{"formula": "RuRhAl5Si", "sg": "P-6m2", "xc": "DFT (r2SCAN)", "ρ [g/cm³]": 5.11, "decomposition energy (negative if stable) [meV per atom]": 51, "cohesive energy E_c [eV per atom]": 4.89, "N(E_F) [per eV per atom]": 0.30}
{"formula": "Mo8B3", "sg": "P4", "case": "(100) surface", "xc": "DFT (r2SCAN)", "WF [eV]": 4.4}
{"formula": "HfTi2VCN3", "sg": "P4/mmm", "xc": "DFT (r2SCAN)", "magnetic moment per atom [μB/atom]": 0.0}
{"formula": "TlBa2TaO6", "sg": "Fm-3m", "xc": "hybrid DFT (HSE06)", "V/N [Å^3/atom]": 15}
{"formula": "C15b MgCu4Sn", "xc": "DFT (r2SCAN)", "ΔH_f [eV per atom]": -0.1}
{"formula": "MgZn3Sb4", "sg": "P21", "xc": "DFT (r2SCAN)", "V/N [Å^3/atom]": 25}
{"formula": "ordered Cs1.5K0.5HfO3", "sg": "P-1", "xc": "DD-r2SCANH with spin-orbit coupling", "calculated band gap [eV]": 6.9}
{"formula": "CuZn2Al", "sg": "P4mm", "xc": "DFT-PBEsol", "ΔH_f [eV per atom]": 0.0}
{"formula": "Hf2Al3", "sg": "Fdd2", "xc": "DFT (r2SCAN)", "bulk modulus K [GPa]": 122}
{"formula": "Cs2ReN3", "sg": "Cc", "xc": "DD-r2SCANH with spin-orbit coupling", "excess of the smallest direct bandgap over the fundamental bandgap at the DD-r2SCANH level [eV]": 0.11}
{"formula": "strontium hafnate", "sg": "R-3c", "xc": "r2SCAN, of the electrons alone, at long wavelengths", "n_max − n_min": 0.027, "refractive index n": 2.019}
{"formula": "Nb3SiC", "sg": "Cmcm", "xc": "DFT (r2SCAN)", "ρ [g/cm³]": 7.35, "cohesive energy E_c [eV per atom]": 7.03, "N(E_F) [per eV per atom]": 0.443}
{"formula": "FeNi", "sg": "I41/amd", "xc": "DFT (r2SCAN)", "V/N [Å^3/atom]": 11, "measured": "FeNi (P4/mmm): volume = 11.49 Å³/atom (diffraction)"}
{"formula": "Ca2AlVO6", "sg": "P2_1/c", "xc": "r2SCAN+U", "ε_∞": 5.57, "wavenumber of the softest optical phonon [cm-1]": 121, "highest zone-centre vibrational frequency including the LO shift [cm-1]": 828, "highest principal index of refraction": 2.37, "largest principal Born effective charge of V [e]": 7.02}
{"formula": "PdPtCu6", "sg": "Fm-3m", "xc": "DFT (r2SCAN)", "ΔH_f [eV per atom]": -0.1}
{"formula": "Cs4Pr2Se3S4", "sg": "P2", "xc": "DFT (r2SCAN)", "shear modulus [GPa]": 17, "E-modulus [GPa]": 43}
{"formula": "BaAg6Al2", "sg": "C2/m", "xc": "DFT (r2SCAN)", "magnetic moment per atom [μB/atom]": 0.0}
{"formula": "MgIn3SnP5", "sg": "C222_1", "xc": "r2SCAN+rVV10", "shear modulus [GPa]": 32, "E-modulus [GPa]": 83}
{"formula": "Sr2GeO4", "sg": "P21/c", "case": "temperature: 300", "xc": "Boltzmann equation in PET-MAD, on a structure that the potential relaxed and DFT didn't", "relative coherence contribution to the lattice thermal conductivity at room temperature (BTE, machine-learned potential) [%]": 23.36, "fraction of the scattering of heat-carrying phonons arising from four-phonon (4ph) processes at room temperature in a Boltzmann transport calculation with a machine learning interatomic potential (MLIP) [%]": 8.2, "phonon mean free path at which the normalized cumulative κ_L reaches 0.5 (BTE with an MLFF, T = 300 K) [nm]": 11.8, "κ_ph(300 K) along a from Boltzmann transport with a machine-learned force field [W m⁻¹ K⁻¹]": 1.89, "lattice contribution to the thermal conductivity along b at room temperature (Boltzmann transport, ML interatomic potential) [W m⁻¹ K⁻¹]": 2.56, "phonon thermal conductivity along the c axis at room temperature from the BTE with an ML potential [W m⁻¹ K⁻¹]": 1.58}
{"formula": "PaTcGe", "sg": "Pnma", "xc": "DFT-PBEsol", "ΔH_f [eV per atom]": -0.5}
{"formula": "W3TeO12", "sg": "R-3", "xc": "r2SCAN+U", "remark": "without LO-TO splitting", "ω_max(Γ) [cm-1]": 1044}
{"formula": "Ag6TeO12(0001) slab", "sg": "R-3", "xc": "DFT (r2SCAN)", "surface energy [J/m²]": 0.2}
{"formula": "IrTaO4", "sg": "P-42_1m", "case": "temperature: 300", "xc": "Boltzmann equation in r2SCAN", "lattice thermal conductivity (κ_xx + κ_yy + κ_zz)/3 at room temperature (r2SCAN, BTE) [W m⁻¹ K⁻¹]": 18.50, "lowest directional κ_L at room temperature (r2SCAN, phonon BTE) [W m⁻¹ K⁻¹]": 15.50, "ratio of largest to smallest principal lattice thermal conductivity at room temperature from the phonon Boltzmann equation at the r²SCAN level": 1.29, "mean relative phonon linewidth at room temperature (BTE, r2SCAN) [%]": 0.94, "fractional contribution of intermode tunnelling to κ_ph at room temperature from the phonon Boltzmann equation in r2SCAN [%]": 1.57}
{"formula": "Ga8Ge", "sg": "Fmmm", "xc": "DFT (r2SCAN)", "V/N [Å^3/atom]": 18}